{"compound": "Os2La2Ge2C", "space_group": "C2/m, No. 12", "method": "r2SCAN", "4s orbital population per Ge atom (occupied states)": 1.4, "DOS-weighted average of E − E_F over occupied Ge 4s states [eV]": -9.09, "4p orbital population per Ge atom (occupied states)": 2.8, "DOS-weighted average of E − E_F over occupied Ge 4p states [eV]": -3.23, "2p orbital population per C atom (occupied states)": 3.0, "DOS-weighted average of E − E_F over occupied C 2p states [eV]": -4.57}
{"compound": "SrCaAu2P2", "space_group": "P-3m1", "method": "r2SCAN", "5d orbital population per Au atom (occupied states)": 9.7, "DOS-weighted average of E − E_F over occupied Au 5d states [eV]": -5.83, "3p orbital population per P atom (occupied states)": 4.5, "DOS-weighted average of E − E_F over occupied P 3p states [eV]": -3.84}
{"compound": "SnCuIrMg", "space_group": "F-43m, No. 216", "system": "Ir-193 Moessbauer spectrometry", "method": "r2SCAN", "Ir IS vs. Ir metal [mm/s]": -0.05, "quadrupole splitting ΔE_Q of Ir [mm/s]": 0.00}
{"compound": "Al3ZnAu4La2", "space_group": "P-4m2, No. 115", "method": "r2SCAN", "11 component of the elastic stiffness tensor in Voigt notation [GPa]": 152, "12 component of the elastic stiffness tensor in Voigt notation [GPa]": 59.1, "13 component of the elastic stiffness tensor in Voigt notation [GPa]": 86.5, "33 component of the elastic stiffness tensor in Voigt notation [GPa]": 138, "44 component of the elastic stiffness tensor in Voigt notation [GPa]": 39.5, "66 component of the elastic stiffness tensor in Voigt notation [GPa]": 21.2}
{"compound": "ZnK2Se2", "space_group": "Ibam, No. 72", "method": "HSE06", "theoretical bandgap energy [eV]": 3.30, "experimental value": "band gap = 3.4 eV (powder, diffuse reflectance)"}
{"compound": "Ni3S", "space_group": "C2", "method": "r2SCAN", "electric field gradient V_zz at S [×10²¹ V/m²]": -2.25, "η_Q(S)": 0.17, "magnitude of the S quadrupole coupling constant [MHz]": 3.77, "highest nuclear quadrupole resonance frequency of sulfur [MHz]": 1.89}
{"compound": "NbFeO4", "space_group": "Pnc2, No. 30", "method": "r2SCAN+U", "formation energy relative to the convex hull [meV atom⁻¹]": 12, "mass per unit volume [g/cc]": 5.38}
{"compound": "CsRbGeTeS2", "space_group": "C2/m", "method": "r2SCAN+rVV10", "energy offset between the first and second valence bands [eV]": 0.09}
{"compound": "Rb3Ag2HAs4O14", "space_group": "P-1", "method": "r2SCAN", "splitting between the top valence band and the next same-spin band [eV]": 0.00}
{"compound": "PtMgSr", "space_group": "P-62m, No. 189", "method": "r2SCAN", "imaginary part of the dielectric constant due to interband transitions at 0.5 eV": 24, "imaginary part of the dielectric constant due to interband transitions at 0.75 eV": 45, "imaginary part of the dielectric constant due to interband transitions at 1 eV": 32, "imaginary part of the dielectric constant due to interband transitions at 1.25 eV": 28, "imaginary part of the dielectric constant due to interband transitions at 1.5 eV": 29, "imaginary part of the dielectric constant due to interband transitions at 2 eV": 14}
{"compound": "Y4Te3Se2S2", "space_group": "C2/m, No. 12", "method": "r2SCAN+rVV10", "magnitude of the S quadrupole coupling constant [MHz]": 0.526, "highest nuclear quadrupole resonance frequency of sulfur [MHz]": 0.288}
{"compound": "YLa3Ca3S8", "space_group": "R-3m, No. 166", "method": "r2SCAN+rVV10", "mean ε2 over 800–2500 nm (interband only, no Drude term)": 1.7}
{"compound": "Ta2Mn3Ru", "space_group": "P63/mmc", "method": "r2SCAN", "electric field gradient V_zz at Ta [×10²¹ V/m²]": -1.66, "η_Q(Ta)": 0.74, "magnitude of the Ta quadrupole coupling constant [MHz]": 127, "highest nuclear quadrupole resonance frequency of tantalum [MHz]": 25.7, "electric field gradient V_zz at Mn [×10²¹ V/m²]": -1.32, "η_Q(Mn)": 0.55}
{"compound": "GaInIr2", "space_group": "P4/mmm, No. 123", "method": "r2SCAN", "V/N [Å3/atom]": 15.3}
{"compound": "Bi4Mg5Ba", "space_group": "P-3m1, No. 164", "method": "r2SCAN+rVV10", "electric field gradient V_zz at Ba [×10²¹ V/m²]": -2.86, "η_Q(Ba)": 0.00, "magnitude of the Ba quadrupole coupling constant [MHz]": 16.3, "highest nuclear quadrupole resonance frequency of barium [MHz]": 8.16}
{"compound": "PdK2RbF5", "space_group": "P4/mbm, No. 127", "method": "r2SCAN", "CBM effective mass [m_0]": 34.00}
{"compound": "SnRuSe", "space_group": "P21/c", "method": "r2SCAN", "shear modulus [GPa]": 39.8, "Young's modulus [GPa]": 107, "Poisson ratio (ν)": 0.34, "mass per unit volume [g/cc]": 8.13, "K [GPa]": 108, "universal anisotropic index": 1.2}
{"compound": "Ga8InZn6", "space_group": "R-3, No. 148", "method": "r2SCAN", "ρλ along the worst axis [×10⁻¹⁶ Ω m²]": 17.2}
{"compound": "T′-CuEu2O4", "method": "r2SCAN+U", "shortest Cu–O distance [Å]": 1.95, "shortest Eu–O distance [Å]": 2.29}
{"compound": "Sc2La2Ge2O", "space_group": "I4/mmm, No. 139", "method": "r2SCAN", "⟨q_Bader⟩(La) [e]": 1.28, "⟨q_Bader⟩(Sc) [e]": 1.57, "⟨q_Bader⟩(Ge) [e]": -2.10, "⟨q_Bader⟩(O) [e]": -1.49}
{"compound": "SnPd4Sr2Ge3", "space_group": "P-4m2, No. 115", "method": "r2SCAN", "V/N [Å3/atom]": 20.6}
{"compound": "Ti4CeLaNa2O12", "space_group": "C2, No. 5", "method": "r2SCAN+U", "⟨q_Bader⟩(Na) [e]": 0.89, "⟨q_Bader⟩(La) [e]": 2.16, "⟨q_Bader⟩(Ce) [e]": 2.17, "⟨q_Bader⟩(Ti) [e]": 2.38, "⟨q_Bader⟩(O) [e]": -1.30}
{"compound": "Fe2BaNaF9", "space_group": "P2_1/c, No. 14", "method": "r2SCAN+U", "V/N [Å3/atom]": 13.4, "experimental value": "volume = 13.61 Å³/atom (diffraction)"}
{"compound": "AgPd2P2O8", "space_group": "Fddd, No. 70", "method": "r2SCAN", "V/N [Å3/atom]": 11.8}
{"compound": "Pd8SnSi2", "space_group": "C2/m", "method": "r2SCAN", "electronic density of states N(E_F) with SO coupling [per eV per atom]": 0.35}
{"compound": "CuPt5Pd6", "space_group": "Cmmm, No. 65", "method": "r2SCAN", "4d orbital population per Pd atom (occupied states)": 9.2, "DOS-weighted average of E − E_F over occupied Pd 4d states [eV]": -2.77, "5d orbital population per Pt atom (occupied states)": 9.0, "DOS-weighted average of E − E_F over occupied Pt 5d states [eV]": -3.03, "3d orbital population per Cu atom (occupied states)": 9.8, "DOS-weighted average of E − E_F over occupied Cu 3d states [eV]": -1.99}
{"compound": "InMg2Sb2", "space_group": "P-3m1, No. 164", "method": "r2SCAN+rVV10", "compression modulus [GPa]": 42}
{"compound": "SrVO5P", "space_group": "C2/c, No. 15", "method": "HSE06", "theoretical bandgap energy [eV]": 2.32}
{"compound": "K2Tl3InBr6", "space_group": "C2/m", "method": "r2SCAN+rVV10", "average Bader volume of K [Å³]": 21.7, "average Bader volume of Tl [Å³]": 33.2, "average Bader volume of In [Å³]": 31.8, "average Bader volume of Br [Å³]": 41.9}
{"compound": "BaAuF", "space_group": "Cmcm", "method": "r2SCAN+rVV10", "lightness in the CIE L*a*b* color space": 64, "colour parameter a*": -1, "CIE b*": -8, "CIELAB chroma": 8}
{"compound": "SnGaF4", "space_group": "C2/m, No. 12", "method": "HSE06", "theoretical lowest direct bandgap [eV]": 4.67, "theoretical band gap in the presence of spin-orbit coupling [eV]": 4.46, "theoretical minimum vertical band gap in the presence of SOC [eV]": 4.65}
{"compound": "Ga2Cu2ZrY", "space_group": "P-6m2, No. 187", "method": "r2SCAN", "mean ε2 over 800–2500 nm (interband only, no Drude term)": 32}